CaMn2As2 (P4/nmm) by DFT-PBEsol (remark: not the ground state; doubtful) -> optical extinction coefficient at a wavelength of 589 nm 2.053
Ba2CaTaO6 (C2/m), -0.5% biaxial strain in the (001) plane by DFT-r2SCAN -> first-shell Ta bond distance (max.) 1.989 Å, (001) out-of-plane strain 0.467 %
CBrN (I4mm) by rVV10 -> single-crystal elastic constant C11 6.06 GPa, single-crystal elastic constant C12 8.13 GPa, single-crystal elastic constant C13 1.33 GPa, single-crystal elastic constant C33 87.32 GPa, single-crystal elastic constant C44 -1.67 GPa
FeNi3 (I4/mmm) by DFT-r2SCAN -> mean density of states in a window of roughly ±0.2 eV centred on EF 0.605 states/eV per atom, electron spin polarization in an energy window around EF -55.43 %, maximum atom-resolved spin moment 3.132 μB; vs measured: FeNi3 (Pm-3m): ordered moment 2.97 μB (for Fe, neutron diffraction)